Mo1 Ti1 Zr1 (space group I4mm, tetragonal) was studied in r2SCAN meta-GGA, where its volume equals 18.4 Å^3/atom. Within MACE-MPA-0 (machine-learned potential), Be3 Hg1 S2 Se2 (space group Pmm2, orthorhombic) (-0.8% (001) biaxial strain) is found to have a volume of 18.5 Å^3/atom. Within HSE12s, TiW3Si8 (space group Pmmm) is found to have a volume of 13.4 Å^3/atom. Within HSE06 hybrid DFT, RbAu (space group Fm-3m) is found to have a volume of 45.5 Å^3/atom. As measured, RbAu (Pm-3m) has a volume of 34.41 Å³/atom (293 K, diffraction). Within r2SCAN+D3(BJ)-ATM, rhombohedral ZnIn2S4 (space group R3m) is found to have a volume of 22.8 Å^3/atom. As measured, it has a volume of 22.65 Å³/atom (diffraction). Within DFT (PBEsol), Hf1 Pd2 Zr3 (space group P4mm, tetragonal) is found to have a volume of 19.3 Å^3/atom. Within DFT (PBEsol), WMoSiGe3 (space group Amm2) is found to have a volume of 14.5 Å^3/atom. hexagonal Mn3Ge (space group P63/mmc) (+2.4% biaxial strain in the (11-20) plane) was studied in DFT (PBEsol), where its volume equals 11.8 Å^3/atom.